HfZr3Au6In6 (#121) (ε_biax = -2.4% in the (001) plane) was studied in PET-OMat-S (machine-learned potential), where its strain energy equals 7.780 meV atom⁻¹ and its mean in-plane normal stress in the tension-positive convention equals -2.675 GPa. Within AM05, ordered Sc0.6Al0.4N (#166) (-4.5% biaxial strain parallel to (0001), zero out-of-plane strain) is found to have a computed min. direct gap of 1.028 eV. Within PBE, Li2Co3SbO8 (R-3m) is found to have a volume per atom of 10 Å^3/atom. ordered AlP0.5As0.5 (#160) (ε_biax = +0.5% in the (0001) plane) was studied in PBEsol, where its lowest optical phonon frequency at Γ (imaginary shown as negative) equals 85.84 1/cm and its mean electronic dielectric constant ε∞ equals 8.931. Within WC, InB5As2Sb4 (#156) (remark: doubtful: it includes the strain energy of another functional's geometry) is found to have a ΔEf of 0.3 eV per atom. Within PBEsol, Ge5C3 (Cm) (+1.5% biaxial strain in the (001) plane) is found to have a DOS within ~0.2 eV of EF of 0.120 states/eV per atom and a mean in-plane normal stress in the tension-positive convention of 3.116 GPa. TaVO4 (#113) was studied in PBE+U, where its computed Eg equals 2.1 eV. Measurements on Si3N4 (amorphous) find an electron mass of 0.5 m_e (film, approximate value). Within GFN1-xTB (tight binding), beta-Si3N4 (ε_[0001] = +0.8%, uniaxial) is found to have an electron effective mass of 1.30 m_e. SrAg2ZrSe4 (#35) (cell parameters taken from SrAg2ZrTe4) was studied in HSE06, where its computed Eg equals 2.1 eV. When LiH (Fm-3m) is measured, the highest zone-centre phonon is 592 cm⁻¹ (zone-centre TO phonon). Within WC, LiH (Fm-3m) (remark: without LO-TO splitting) is found to have an ω_max(Γ) of 620 1/cm. Within PBEsol, NiCu3 (C2/m) (+2.25% biaxial strain in the (001) plane) is found to have a volume per atom of 11 Å^3/atom. BaCaHf2O6 (P4/mmm) was studied in WC (remark: doubtful: it includes the strain energy of another functional's geometry), where its ΔEf equals -3.4 eV per atom. In experiments on TiO2 (anatase, I41/amd) at ambient pressure, the electron mass is 1 m_e (approximate). TiO2 (#137) (P = 8 GPa) was studied in GFN1-xTB (tight binding) (remark: doubtful: it relaxed to a cell whose proportions differ from the given one's by over 8%), where its electron effective mass equals 2.74 m_e. LiGaBr4 (#65) was studied in LDA, where its electron effective mass equals 0.25 m_e. IrCu (#187) was studied in PBEsol, where its θD from elastic constants equals 348.5 K. As measured, CsBe2BO3F2 (R32) has an optical gap of 8.23 eV (UV absorption edge). CsBe2BO3F2 (R32) was studied in HSE06@PBE, where its computed min. direct gap equals 7.935 eV.